Within PBE+U, EuNi3Ga2 (P6/mmm) is found to have a mean atomic volume of 16 Å3/atom.
Within PBE, tetragonal MnNi6Al (P4/mmm, tetragonal) is found to have a mean atomic volume of 11 Å3/atom.
CoNi3Si8 (Cmmm) (+1.5% uniaxial strain along [010]) was studied in GFN1-xTB (tight binding), where its mean atomic volume equals 15 Å3/atom.
Within MACE-MPA-0 (machine-learned potential), Ti2SiGeN4O2 (P1) (+0.5% biaxial strain in the (001) plane) is found to have a mean atomic volume of 15 Å3/atom.
Within rev-vdW-DF2, monoclinic B6N5P (Cm, monoclinic) is found to have a mean atomic volume of 11 Å3/atom.
Within PBEsol, tetragonal ordered BaHf0.5Ti0.5O3 (P4/mmm, tetragonal) (under 1.5 GPa) is found to have a mean atomic volume of 13 Å3/atom.
Within PBE+D3, Sb2Se2Te (R3m) is found to have a mean atomic volume of 29 Å3/atom. Experiment gives Sb2Se2Te (R3m) a volume of 28.79 Å³/atom (diffraction).
tetragonal RhAuPb4 (I422, tetragonal) (-0.8% strain applied along the [110] axis) was studied in PBE, where its mean atomic volume equals 25 Å3/atom.